Crystal & Space group & Case & Theory & Remark & Result & measured \\
\hline
Fm-3m SrF2(110) on F-43m GaN(110) & - & - & r2SCAN+rVV10 & - & work of separation 0.715 J/m²; shortest distance across 1.92 Å; interface dipole -1.86 eV & - \\
cubic SrSe(100)/tetragonal PbTiO$_3$(100) heterojunction & - & - & r2SCAN+rVV10 with HSE06 band edges & - & valence offset (film less substrate) 1.17 eV; conduction offset (film less substrate) 1.25 eV & - \\
tetragonal Zn$_3$P$_2$(101)/rhombohedral AlF$_3$(0001) heterojunction & - & - & r2SCAN+rVV10 with HSE06 band edges & - & valence offset (film less substrate) 8.49 eV; conduction offset (film less substrate) -1.08 eV & - \\
X2 phase yttrium oxyorthosilicate & - & - & r²SCAN & - & energy of formation -3.66 eV/atom & formation enthalpy = -2868 kJ/mol, or -3.716 eV/atom (high-temperature drop solution calorimetry) \\
F-43m InAs(110) on P21/c SrBiO3(10-1) & - & - & r2SCAN+rVV10 with HSE06 band edges & - & valence offset (film less substrate) 0.525 eV; conduction offset (film less substrate) -0.274 eV & - \\
NiAs-type RhTe(10$\bar{1}$0) on a cubic BAs(110) substrate & - & - & r2SCAN+rVV10 & - & shortest distance across 1.93 Å; interface dipole -0.222 eV & - \\
Ca4Hf3GeO12 & P-1 & partner: Al(001) & r2SCAN+rVV10 with HSE06's edges & - & Schottky barrier for electrons against Al(001) by r2SCAN+rVV10 with HSE06's edges 2.27 eV; Schottky barrier for holes against Al(001) by r2SCAN+rVV10 with HSE06's edges 3.64 eV & - \\
orthorhombic LaYO$_3$(100)/rhombohedral KErS$_2$(10$\bar{1}$4) heterojunction & - & - & r2SCAN+rVV10 with HSE06 band edges & 4f levels left out & valence offset (film less substrate) -1.26 eV; conduction offset (film less substrate) 1.90 eV & - \\